## Al₃Ga₂As₂Sb₂P [#8]
DFT (PBE) results
average volume per atom: 25.5 Å³ per atom

## AlGa₄P₂As₃ [#119]
PET-OMat-S (machine-learned potential) results
average volume per atom: 22.5 Å³ per atom

## TiHfGe₂Si₂ [#5]
r2SCAN meta-GGA results
average volume per atom: 15.9 Å³ per atom

## Bi4O4Br3Cl [I4mm]
PBE+D3(BJ) results
average volume per atom: 20.4 Å³ per atom

## wurtzite GaAs [P63mc]
PET-MAD-S 1.6 (machine-learned potential) results
average volume per atom: 22.8 Å³ per atom
measured: GaAs (F-43m): volume = 22.59 Å³/atom (diffraction)

## Ge₂SnN₄ [#11]
PET-MAD-S 1.6+D3(BJ) (machine-learned potential) results
average volume per atom: 13.6 Å³ per atom

## hexagonal La2O2S [P-3m1]
SevenNet-0 (machine-learned potential) results
average volume per atom: 19.9 Å³ per atom
measured: volume = 19.70 Å³/atom (diffraction)

## Zn₂Hg₂BeTe₅ [#160]
DFT (PBE) results
average volume per atom: 31.0 Å³ per atom

## Zn [Cmcm]
MACE-MPA-0 (machine-learned potential) results
average volume per atom: 15.2 Å³ per atom
measured: Zn (P63/mmc): volume = 15.21 Å³/atom (diffraction)

## Al₆YLa [#187]
r2SCAN meta-GGA results
average volume per atom: 21.0 Å³ per atom

## CrTiC₂ [#166]
PET-OMat-S (machine-learned potential) results
average volume per atom: 9.3 Å³ per atom

## AlBSbAs [Pm]
DFT (PBEsol) results
average volume per atom: 20.7 Å³ per atom